DFT results

1. francium palladium telluride (Fr2Pd3Te4) in Fmmm, Sr atom occupying a Fr lattice site, 1 in 8: DFT-HSE06 computed widest gap near the Fermi level 0.969 eV, computed gap between filled and empty levels 0.000 eV
2. Mo2SSeTe2, neutral Te-site vacancy (site 2 of 2) in a sheet, 36-atom cell: DFT-HSE06 computed widest gap near the Fermi level 1.431 eV, computed gap between filled and empty levels 1.431 eV
3. K2Ag2GeSe4 in Fddd, Rb atom occupying a K lattice site, 1 in 8: DFT-HSE06 computed widest gap near the Fermi level 2.121 eV, computed gap between filled and empty levels 2.121 eV [lab value: undoped K2Ag2GeSe4 (orthorhombic): band gap 2.0 eV]
4. silver phosphide (Ag3P11) in Cm, Cd atom occupying an Ag lattice site (site 3 of 3), 1 in 6: DFT-r2SCAN computed widest gap near the Fermi level 0.858 eV, computed gap between filled and empty levels 0.000 eV
5. yttrium scandium gallium nitride (YSc6GaN8) in Pmm2: DD-r²SCANH computed widest gap near the Fermi level 1.157 eV, computed gap between filled and empty levels 1.157 eV
6. Ga8P2As5Sb in Pm, Al atom occupying a Ga lattice site (site 5 of 8), 1 in 16: sX-LDA computed widest gap near the Fermi level 0.534 eV, computed gap between filled and empty levels 0.534 eV
7. Sr2LaSbO6 in P21/c, neutral La on the Sr site, 40-atom cell: DFT-r2SCAN computed widest gap near the Fermi level 3.464 eV, computed gap between filled and empty levels 0.000 eV
8. Ra2IrNiO6 in Fm-3m, neutral Ni interstitial, 30-atom cell: PBE0 computed widest gap near the Fermi level 1.725 eV, computed gap between filled and empty levels 1.725 eV, net spin moment of the cell 13 μB, largest spin moment on one atom 1.762 μB
9. sodium lithium actinium phosphide (NaLi2AcP2) in P-3m1, neutral Li on the Na site, 54-atom cell: M05 computed widest gap near the Fermi level 2.334 eV, computed gap between filled and empty levels 2.334 eV
10. indium gallium aluminum nitride (InGaAl2N4) in P3m1, neutral N-site vacancy (site 5 of 8), 48-atom cell: N12 computed widest gap near the Fermi level 1.196 eV, computed gap between filled and empty levels 0.000 eV
11. calcium lanthanum niobium oxide (Ca2LaNbO6) in R3, Hf atom occupying a Nb lattice site, 1 in 4: DFT-r2SCAN computed widest gap near the Fermi level 4.140 eV, computed gap between filled and empty levels 0.000 eV
12. MgCd3Se4 in P3m1, S substituting for Se (site 1 of 4), 1 in 16: DFT-HSE06 computed widest gap near the Fermi level 1.926 eV, computed gap between filled and empty levels 1.926 eV
13. B4P2AsSb in Cm: WC computed widest gap near the Fermi level 0.707 eV, computed gap between filled and empty levels 0.707 eV
14. cadmium zinc selenide (Cd3Zn4Se7) in R3, neutral Cd-site vacancy, 42-atom cell: DFT-HSE06 computed widest gap near the Fermi level 1.935 eV, computed gap between filled and empty levels 0.000 eV
15. BaB6 in Pm-3m: DFT-HSE06 computed widest gap near the Fermi level 0.539 eV, computed gap between filled and empty levels 0.539 eV
16. iron dititanate (FeTi2O5) in P-1, neutral Ti-site vacancy, 32-atom cell: r²SCAN0 computed widest gap near the Fermi level 4.718 eV, computed gap between filled and empty levels 4.718 eV, net spin moment of the cell 0.000 μB, largest spin moment on one atom 4.181 μB
17. fergusonite yttrium niobate in C2/c, Sr atom occupying a Nb lattice site, 1 in 4: DFT-HSE06 computed widest gap near the Fermi level 2.243 eV, computed gap between filled and empty levels 0.293 eV, net spin moment of the cell 3 μB, largest spin moment on one atom 0.636 μB [lab value: undoped YNbO4 (monoclinic fergusonite, C2/c): band gap 4.55 eV (powder, UV-vis diffuse reflectance)]
18. SiO2 in Pnnm, Al substituting for Si, 1 in 16: DFT-HSE06 computed widest gap near the Fermi level 5.358 eV, computed gap between filled and empty levels 1.793 eV, net spin moment of the cell 1 μB, largest spin moment on one atom 0.403 μB [lab value: undoped SiO2 (quartz, P3121): band gap 9.0 eV (approximate)]
19. thallium tin bromide (TlSnBr3) in R3c, Cs atom occupying a Tl lattice site, 1 in 6: DFT-HSE06 computed widest gap near the Fermi level 1.850 eV, computed gap between filled and empty levels 1.850 eV
20. strontium silver gold oxide (Sr2AgAuO4) in C2/m, neutral F interstitial, 24-atom cell: DFT-PBEsol (remark: doubtful: the moment doesn't fit the electron count, so bands are partly filled on this k-mesh) computed widest gap near the Fermi level 1.338 eV, computed gap between filled and empty levels 0.000 eV
21. InGa3Se2S2 in P-3m1: r²SCANh computed widest gap near the Fermi level 1.991 eV, computed gap between filled and empty levels 1.991 eV
22. W2Se3Te in Pmm2, Cl substituting for Te, 1 in 4: DFT-HSE06 computed widest gap near the Fermi level 0.985 eV, computed gap between filled and empty levels 0.000 eV
23. strontium copper indium selenide (SrCuInSe3) in P21/m, neutral Cu-site vacancy, 24-atom cell: DFT-HSE06 computed widest gap near the Fermi level 1.076 eV, computed gap between filled and empty levels 0.000 eV
24. IGZO (InGaZnO4) in R3m: DFT-HSE06 computed widest gap near the Fermi level 2.981 eV, computed gap between filled and empty levels 2.981 eV [lab value: InGaZnO4 (R-3m): band gap 3.5 eV (single crystal)]